Simulation summary

[PW91] ordered Hf₀.₅Ti₀.₅O₂ (P4̄m2, #115) (remark: doubtful: it includes the strain energy of another functional's geometry): formation energy per atom = -3.26 eV/atom [measured: HfTiO4 (orthorhombic alpha-PbO2 type, disordered, Pbcn): formation enthalpy -2034 kJ/mol (powder, 298 K, oxide-melt solution calorimetry with tabulated oxide enthalpies)]
[PBE] W2MoS6, sheet, -0.5% biaxial strain in its plane: ionization potential (IP) = 5.82 eV
[PET-OMat-S (machine-learned potential)] Zr3Ti2Ge3 (P63/mcm): formation energy per atom = -0.81 eV/atom
[HSE06@PBE] GaN₅O₁₄ (I4̄, #82), at 1.5 GPa: calculated smallest direct gap = 4.137 eV
[PBE0@PBE] α-Zn₃P₂, (100) in-plane biaxial strain of +1%: calculated smallest direct gap = 1.713 eV [measured: unstrained Zn3P2 (P42/nmc): band gap 1.5 eV]
[WC] BaCrSTe (Pmm2): electronic density of states near the Fermi level (within about 0.2 eV) = 0.313 states/eV per atom, spin polarization near the Fermi level = 100 %, largest atomic spin magnetic moment = 3.674 Bohr magnetons
[MACE-MPA-0 (machine-learned potential)] SnVTe₄ (P3m1, #156) (remark: doubtful: it includes the strain energy of another functional's geometry): formation energy per atom = -0.15 eV/atom
[PET-OMAD-S (machine-learned potential)] WS3 (Pm-3m), +2.4% biaxial strain in the (111) plane: lowest optical phonon frequency at Γ (imaginary shown as negative) = 15.58 cm-1